Calculated properties

## Ge1 Se1 Te1 [C2/m]
HSE06+D3(BJ) results
density of states within about 0.2 eV of the Fermi level: 0.174 states/eV per atom

## Fe2 La3 O14 Sb3 [R-3m]
HSE06 hybrid DFT results
net moment: 0.36 μB/atom

## SrYAuSe3 (strontium yttrium gold selenide), film, in (010) orientation,, about 8 Å thick (on the ordered crystal's own axes), with S for the outermost Se
HISS+SOC results
theoretical band gap: 3.12 eV

## iron monoaluminide (FeAl) [Imma]
rMS-RPBEl results
density of states within about 0.2 eV of the Fermi level: 0.708 states/eV per atom
mean Fermi velocity: 3.156 10⁵ m/s
spin polarisation near the Fermi level: -55.07 %
largest spin moment on one atom: 2.170 μB
experimental value: FeAl (Pm-3m): ordered moment 0 μB (for Fe)